Calculated properties

GaBAs2 (P-4m2) | GW (G0W0@HSE06) | calculated smallest direct gap: 1.566 eV
Tl6WO12 (R-3) | DFT (PBEsol) | calculated smallest direct gap: 0.205 eV
α-V2O5, +0.75% shear strain between [010] and [001] | WC | calculated smallest direct gap: 1.958 eV [observed: unstrained V2O5 (Pmmn): smallest direct gap = 2.3 eV (powder, diffuse reflectance)]
Ag2ZnSiSSe3 (Cm), -1.2% biaxial strain in the (001) plane | evGW0@r2SCAN | calculated smallest direct gap: 2.002 eV
Rb3Cs3Cd6AsP5 (P31m) | DFT (r2SCAN) | calculated smallest direct gap: 0.557 eV
BeAs2 (C2/c), +0.8% biaxial strain in the (001) plane | LAK | calculated smallest direct gap: 0.959 eV
In2Al5P3As4 (R3m) | hybrid DFT (HSE06) | calculated smallest direct gap: 1.824 eV
C4H6N2S3 (P2_1/c) | PBEsol+D3(BJ) | calculated smallest direct gap: 2.741 eV
orthorhombic tridymite (SiO2) (C222_1), +2.4% biaxial strain in the (010) plane | hybrid DFT (HSE06) | calculated smallest direct gap: 7.318 eV | energy relative to the unstrained cell: 1.401 meV/atom | mean in-plane stress, positive in tension: 0.898 GPa [observed: unstrained SiO2 (P42/mnm): optical gap = 8.75 eV (single crystal, 290 K, optical absorption threshold)]
fcc Kr (Fm-3m) | HSE12 | calculated smallest direct gap: 9.135 eV [observed: band gap = 11.59 eV]
KInBr3 (R3) | r2SCAN+D3(BJ) | calculated smallest direct gap: 2.310 eV
GaAl6P4As3 (R3m) | vdW-DF-C09 | calculated smallest direct gap: 1.642 eV
La2Hf2SiO9 (C2/m), on the lattice of La2Ti2SiO9 | evGW@r2SCAN | calculated smallest direct gap: 6.785 eV
C4H12F4O2Se2Sn2 (P-1), +2.4% uniaxial strain along [100] | TM | calculated smallest direct gap: 3.963 eV
GeI3 (R-3), at 4 GPa | DFT (r2SCAN) | calculated smallest direct gap: 2.043 eV
ScHfTaO6 (P-31c) | hybrid DFT (HSE06) | calculated smallest direct gap: 5.396 eV | hole mass (harmonic mean over directions): 1.095 m_e